Computed values

formula	space group	case	theory	remark	result	experiment
ThTc2B2	Fddd	(111) slab	RPBE	on (111), nearest to B and Tc	barrier to splitting gaseous N2 in RPBE 0.07 eV; barrier to splitting adsorbed N2 in RPBE 1.04 eV; transition-state energy for splitting N2 in RPBE 0.07 eV; energy of N2's fragments side by side in RPBE -1.77 eV	-
ThGa2	I4_1/amd	-	r2SCAN+rVV10	-	energy of formation -0.75 eV per atom	formation enthalpy = -165.3 kJ/mol (298.15 K, high-temperature gallium solution calorimetry)
SnS doped to 10^19.6 cm⁻³ with sodium and grown at 500 °C with the anion chemical potential a fraction 0.8 of the way from the anion-poor to the anion-rich limit	-	-	HSE (33% exact exchange) defect energies in mass action	in holes, at the solubility limit	log10 of the doping limit per cm³ 19.82	-
CdGa2S4	P-4m2	-	HSE06+D3	-	calculated band gap 1.77 eV	CdGa2S4 (I-4): band gap = 3.44 eV
H–Si–Si–OH dimers at +1.5% strain	-	-	DFT (PBE)	-	strain and crowding energy 0.03 eV per dimer; ionisation energy 4.36 eV	-
Ca2Rh2Al	Immm	-	r2SCAN meta-GGA	-	density 5.09 g/cm³; cohesive energy 4.40 eV/atom; states at Fermi level 0.424 per eV per atom	-
alpha-MoSi2	I4/mmm	(101) slab	DFT (PBE)	-	work function 4.98 eV	MoSi2 (I4/mmm): work function = 4.73 eV
NaBi3O4Br2	Amm2	-	r2SCAN meta-GGA	-	energy of formation -1.43 eV per atom	-
SrPdAs	P6_3/mmc	(0001) slab	r2SCAN+rVV10	-	work function 1.60 eV	-
TiN/2.4 nm HfO2/0.7 nm SiO2 (cap plane: 1 Al + 2 Zr, O-plane vacancies: 3, contact-plane vacancies: 4)	-	-	our DFT code (PBE)	-	threshold voltage 0.215 V; log10 of the gate leakage -6.21 A/cm²; channel charge 6.68 10¹²/cm²; effective work function 4.43 eV; work of separation 8.91 J/m²	-
niobium-doped WSe2 with a dopant concentration of 10^19.83 cm⁻³, annealed at 425 °C after growth at 900 °C, an anion share of 0.3 and a hydrogen partial pressure of 10^−3.5 bar	-	-	HSE06 defect energies with mass action	-	log10 of the holes per cm³ 19.04; supersaturation -0.645 eV	-
ScAlCO	P6_3mc	(10-10) slab	r2SCAN+rVV10	-	ionisation energy by the slab's functional 4.17 eV; electron affinity by the slab's functional 2.68 eV	-
Ba5Ta2O10	C2	compare: mixture	RPBE	-	volume in RPBE 18.50 Å³ per atom; formation energy in RPBE -2.722 eV per atom	-
RhPd2AuBe2	P4/mmm	-	DFT (PBEsol)	-	calculated band gap 0.00 eV	-
Cu5Zn2Sc2S8	Pm	-	r2SCAN meta-GGA	-	volume 17.9 Å³ per atom	-
Y2Rh2Al	C2/c	-	r2SCAN meta-GGA	-	volume 20.2 Å³ per atom	-
Ag3Te2	P4/nmm	compare: mixture	DFT (PBEsol)	-	volume in PBEsol 24.28 Å³ per atom; formation energy in PBEsol 0.025 eV per atom	-
Zn-doped (10^15 cm⁻³) CuGaS2 alloyed with 40% CuAlS2 and grown at 850 °C with an anion share of 1 and a Cu share of 1	-	-	VASP (PBEsol)	-	log10 of the compensating charge per cm³ 17.15; supersaturation -1.40 eV	-
NaPt3	Pm-3m	(111) surface	DFT (PBE)	-	work function 3.81 eV	-
Th2CN	I4_1/amd	-	DFT (PBE)	-	net moment 0.00 μB per atom	-
Ag2RhO2	P-3m1	face: (0 0 1)	PET-OMat, on slabs that it relaxed and DFT didn't	-	mean surface energy of the equilibrium shape, from slabs that a learned potential alone relaxed 0.75 J/m²; share of the equilibrium shape on its main form of face, from slabs that a learned potential alone relaxed 51 %; flatness of the equilibrium shape, from slabs that a learned potential alone relaxed 1.42; elongation of the equilibrium shape, from slabs that a learned potential alone relaxed 1; sphericity of the equilibrium shape, from slabs that a learned potential alone relaxed 0.88; share of the equilibrium shape on {001}, from slabs that a learned potential alone relaxed 35 %	-
GeO	Pca2_1	(010) slab	band alignment in G0W0 (on r2SCAN's bands)	-	ionisation energy by G0W0 6.06 eV; electron affinity by G0W0 at the most stable face 2.76 eV	-
La6Ni4RuAl3Sn	P-6m2	H interstitial	r2SCAN meta-GGA	-	binding energy of one added H atom 0.63 eV; volume that one added H atom takes up 3.5 Å³; change of the cell's net moment with one H atom added 0.00 μB	-
HfO2: monoclinic HfO2 with 1 N and 1 Si added, and 1 O removed, in charge state +2, structure 67a237	-	-	our DFT code (PBEsol)	-	energy from the start -0.05 eV	-
fcc Sc	-	-	DFT (PBE)	-	volume 24.6 Å³ per atom	volume = 23.41 Å³/atom (diffraction)
OsPtBe2	Fm-3m	H interstitial	r2SCAN meta-GGA	-	binding energy of one added H atom -0.43 eV; volume that one added H atom takes up 2.9 Å³; change of the cell's net moment with one H atom added 0.00 μB	-
RhOF	P2_1/c	-	r2SCAN meta-GGA	-	cohesive energy 4.31 eV/atom	-
AsTe3	P2/m	no spin	r2SCAN+rVV10	-	energy of formation 0.06 eV per atom	-
Ga-doped Si (10^19.5 cm⁻³) grown at 1200 °C	-	-	VASP (PBEsol with hybrid band edges)	-	log10 of the holes per cm³ 19.50; acceptor level 0.0431 eV; supersaturation -0.286 eV	-
PbThOS2	P4/nmm	-	r2SCAN+rVV10	-	volume 21.0 Å³ per atom	-
TaON	I4_1md	-	r2SCAN meta-GGA	-	net moment 0.00 μB per atom	-
Ti2AlN	P6_3/mmc	-	r2SCAN meta-GGA	-	energy of formation -1.29 eV per atom	-